First-principles data

compound  space group  system  method  calculated band gap [eV]  experiment
Ag5Cl2NS4  Amm2, no. 38  -  HSEsol  1.52  -
ordered NaTa0.5Nb0.5O3  Amm2, no. 38  under uniaxial strain of +2.4% in the [010] direction  LDA  2.27  -
In2S3  R-3  -  r²SCAN  1.01  In2S3 (β, I41/amd): band gap = 2.0 eV
ordered P2S1.5Se1.5  Cm, no. 8  under biaxial strain of +1.2% in the (001) plane  PBE+D3(BJ)  0.00  -
ordered CsSrCl1.5I1.5  P-4m2, no. 115  -  HSE06@PBE  4.86  -
ordered ZnS0.5Se0.5  P3m1, no. 156  -  PBE0@PBE  3.32  -
Al3FeY2  R-3m, no. 166  -  GGA-PBE  0.00  -
SrCaSn2O6  P4/mmm  on the lattice of SrCaTi2O6  r²SCAN  4.18  -
Mg4N4Ti  P-43m, no. 215  fixed Mg4ZrN4 cell  GW (G0W0@PBE)  2.92  -
Al8Cu4Lu  I4/mmm, no. 139  under biaxial strain of -0.5% in the (001) plane  LDA  0.00  -
KO6ScZr2  Amm2, no. 38  -  GGA-PBEsol  3.45  -
3C-SiC  F-43m  -  HSE06@PBE  2.28  band gap = 2.3 eV